Simulation summary

When LiCrPb6S2 in Cm is calculated with GGA-PBEsol, the largest atomic moment is 2.50 μB, the magnetisation is 0.00 T, the size of the spin polarisation at Fermi level is 0.0 % and the lead of parallel spins over the best other order is -8 meV per magnetic atom. We ran r²SCAN on SrLaMgOsO6 in R3 and found that its largest atomic moment is 1.33 μB, its magnetisation is 0.00 T and its lead of parallel spins over the best other order is -40 meV per magnetic atom. We ran r²SCAN on Gd2Pt2Pb in P4/mbm and found that its largest atomic moment is 7.04 μB, its magnetisation is 0.00 T, its size of the spin polarisation at Fermi level is 0.0 % and its lead of parallel spins over the best other order is -6 meV per magnetic atom. We ran r2SCAN+U+rVV10 on TlNiCl3 in P63/mmc and found that its largest atomic moment is 1.66 μB, its magnetisation is 0.00 T and its lead of parallel spins over the best other order is -9 meV per magnetic atom. When Sr2CuO2I2 in I4/mmm is calculated with r2SCAN+rVV10, the largest atomic moment is 0.50 μB, the magnetisation is 0.00 T and the lead of parallel spins over the best other order is -75 meV per magnetic atom. When GdIr2 in Fd-3m is calculated with GGA-PBE, the largest atomic moment is 6.99 μB, the magnetisation is 1.49 T, the size of the spin polarisation at Fermi level is 10 % and the lead of parallel spins over the best other order is 7 meV per magnetic atom. Experimentally, it has a net moment of 2.33 μB/atom (roughly, by magnetic measurements). When VPdBe in Pnma is calculated with r²SCAN, the largest atomic moment is 0.27 μB, the magnetisation is 0.00 T, the size of the spin polarisation at Fermi level is 0.0 % and the lead of parallel spins over the best other order is -2 meV per magnetic atom. When NiAs-type CoSe is calculated with r²SCAN, the largest atomic moment is 1.54 μB, the magnetisation is 0.53 T, the size of the spin polarisation at Fermi level is 6 % and the lead of parallel spins over the best other order is 12.7 meV per magnetic atom. When WMo2Co3P3 in Amm2 is calculated with r²SCAN, the largest atomic moment is 0.24 μB, the magnetisation is 0.06 T, the size of the spin polarisation at Fermi level is 20 % and the lead of parallel spins over the best other order is 1 meV per magnetic atom. When MnCl3 in R-3 is calculated with HSE, the largest atomic moment is 4.43 μB, the magnetisation is 0.52 T and the lead of parallel spins over the best other order is 23 meV per magnetic atom. When Co7Zn in Fm-3m is calculated with r²SCAN, the largest atomic moment is 2.00 μB, the magnetisation is 1.63 T, the size of the spin polarisation at Fermi level is 75 % and the lead of parallel spins over the best other order is 116 meV per magnetic atom. When KCuMn2S3 in Fmmm is calculated with GGA-PBE, the largest atomic moment is 3.36 μB, the magnetisation is 0.00 T and the lead of parallel spins over the best other order is -586 meV per magnetic atom. When Mn5GeO8 in C2 is calculated with r²SCAN, the largest atomic moment is 4.00 μB, the magnetisation is 0.23 T, the size of the spin polarisation at Fermi level is 14 % and the lead of parallel spins over the best other order is -86 meV per magnetic atom. We ran r²SCAN on Ti3Mn3GeAs2 in P-62m and found that its largest atomic moment is 3.30 μB, its magnetisation is 0.67 T, its size of the spin polarisation at Fermi level is 23 % and its lead of parallel spins over the best other order is 45 meV per magnetic atom. We ran r²SCAN on NpB12 in Fm-3m and found that its largest atomic moment is 3.06 μB, its magnetisation is 0.40 T and its size of the spin polarisation at Fermi level is 57 %. When La2AgAl3 in P6/mmm is calculated with r²SCAN, the largest atomic moment is 0.09 μB, the magnetisation is 0.03 T, the size of the spin polarisation at Fermi level is 7 % and the lead of parallel spins over the best other order is 5 meV per magnetic atom. We ran r2SCAN+U on La6Co5TeO18 in P21/c (remark: the magnetic order is undecided) and found that its largest atomic moment is 2.55 μB and its magnetisation is 0.29 T. We ran r²SCAN on LiZrRuH6 in F-43m and found that its largest atomic moment is 0.22 μB, its magnetisation is 0.08 T, its size of the spin polarisation at Fermi level is 51 % and its lead of parallel spins over the best other order is 11 meV per magnetic atom. When Mn3Zn in Pm-3n is calculated with GGA-PBE, the largest atomic moment is 1.96 μB, the magnetisation is 0.00 T, the size of the spin polarisation at Fermi level is 0.0 % and the lead of parallel spins over the best other order is -89 meV per magnetic atom. When LaCoSi in I41md is calculated with r²SCAN, the largest atomic moment is 1.37 μB, the magnetisation is 0.00 T, the size of the spin polarisation at Fermi level is 0.0 % and the lead of parallel spins over the best other order is -43 meV per magnetic atom. We ran r²SCAN on MgTaFe4 in F-43m and found that its largest atomic moment is 2.29 μB, its magnetisation is 1.04 T and its size of the spin polarisation at Fermi level is 49 %. When UCoSi in Pnma is calculated with r²SCAN, the largest atomic moment is 2.07 μB, the magnetisation is 0.33 T and the size of the spin polarisation at Fermi level is 37 %. When K3NiOTe in P21 is calculated with r²SCAN, the largest atomic moment is 0.77 μB, the magnetisation is 0.00 T and the lead of parallel spins over the best other order is -8.1 meV per magnetic atom. We ran r2SCAN+U on cubic perovskite BaFeO3 and found that its largest atomic moment is 3.60 μB, its magnetisation is 0.75 T, its size of the spin polarisation at Fermi level is 62 % and its lead of parallel spins over the best other order is 30 meV per magnetic atom. Experimentally, it has a saturation moment per atom of 0.7 μB (cubic perovskite, powder, in a saturating field, magnetisation).